DFT results

According to TPSS, Ca2CdAsSb [No. 36] has a formation enthalpy of -0.9 eV atom⁻¹. According to TM, Zr2CSi [No. 31] (remark: doubtful: it includes the strain energy of another functional's geometry) has a formation enthalpy of -0.6 eV atom⁻¹. At the PET-MAD-S 1.6 (machine-learned potential) level, NbMoW12Al2 [No. 12] shows a formation enthalpy of 0.0 eV atom⁻¹. At the r2SCAN+rVV10+SOC level, HfRuPtSi2 [No. 119] (remark: doubtful: it includes the strain energy of another functional's geometry) shows a formation enthalpy of -0.8 eV atom⁻¹. According to LDA, NbP2 [No. 12] (remark: doubtful: it includes the strain energy of another functional's geometry) has a formation enthalpy of -0.8 eV atom⁻¹. According to PET-OMat-S+D3(BJ) (machine-learned potential), Pt4Ag2SeS5 [No. 8] has a formation enthalpy of -0.4 eV atom⁻¹. According to mBEEF, Fe6PtPdNi4 [No. 99] (remark: doubtful: it includes the strain energy of another functional's geometry) has a formation enthalpy of -0.2 eV atom⁻¹. At the AM05 level, ZnWSe4 [No. 30] (remark: doubtful: it includes the strain energy of another functional's geometry) shows a formation enthalpy of -0.1 eV atom⁻¹. At the HSE06 level, Mg3VRh4 [No. 123] (remark: doubtful: it includes the strain energy of another functional's geometry) shows a formation enthalpy of -0.6 eV atom⁻¹. At the PBEsol level, Hg4Zn5CdS6Te4 [No. 8] shows a formation enthalpy of -0.4 eV atom⁻¹. According to mBEEF, La3Ir [No. 62] (remark: doubtful: it includes the strain energy of another functional's geometry) has a formation enthalpy of -0.5 eV atom⁻¹. According to SCAN+rVV10, zinc-blende LiCl has a formation enthalpy of -2.1 eV atom⁻¹. Experimentally, LiCl (Fm-3m) has a formation enthalpy of -408.5 kJ/mol, or -2.117 eV/atom (compiled standard enthalpy).